Computed values

Compound & Space group & Case & Method & Remark & Calculated band gap [eV] & expt. \\
\hline
WMo3S6Se2 & P3m1 & +3% biaxial strain in the (0001) plane & PBE+D3(BJ) & doubtful: the smearing may have much effect on the result & 0.00 & - \\
K3SbTe4 & I-43m & - & B3LYP & doubtful: the step to a band edge, which was taken from another method's bands, may not hold here & 1.32 & - \\
Si8C5Ge3 & Pm & - & r²SCAN & - & 0.00 & - \\
MoSSe & P-6m2 & -1% uniaxial strain along [0001] & PBE0@PBE & - & 1.79 & MoSSe (P3m1): band gap 1.96 eV (film, 1 layer, 13 K, scanning tunnelling spectroscopy) \\
CoNi$_{2}$Ge$_{6}$ & Immm & lattice fixed to that of CoNi$_{2}$Si$_{6}$ & rSCAN & - & 0.00 & - \\
Si2GeSn & P-4m2 & - & LAK & - & 0.71 & - \\
Mg$_{4}$SnGeSi$_{2}$N$_{8}$ & P1 & uniaxial strain ∥ [001]: +2% & r²SCAN & - & 3.16 & - \\
Si$_{3}$N$_{4}$ & P6$_{3}$/m & lattice fixed to that of Ge$_{3}$N$_{4}$ & GGA-PBE & - & 2.64 & unstrained Si3N4 (amorphous): band gap 5.0 eV (298 K) \\
pyrite-type SnO2 & Pa-3 & - & GGA-PBEsol & - & 0.49 & SnO2 (P42/mnm): band gap 3.5 eV (n-type electrode) \\
Sr2BiNbO6 & Amm2 & - & GGA-PBEsol & - & 3.35 & - \\
ThOTe & P4/nmm & - & WC & doubtful: so small a gap may close between the k-points & 0.02 & optical gap 1.45 eV (at an unstated temperature, by optical absorption, on a single crystal) \\
tetragonal PbTiO$_{3}$ & P4mm & +0.8% equibiaxial strain in (110) & PBE0 & - & 3.67 & - \\
Rb2GeSe3 & C2/m & -2.4% uniaxial strain along [001], other dimensions held & PBE0@PBE & - & 3.13 & - \\
Bi$_{2}$S$_{3}$ & - & two-dimensional crystal & HSE06@PBE & - & 1.70 & - \\
KHTa2O6 & R3 & - & PBE0@PBE & - & 6.21 & - \\
Pb2ZrTiO6 & R3m & - & rSCAN & - & 2.92 & - \\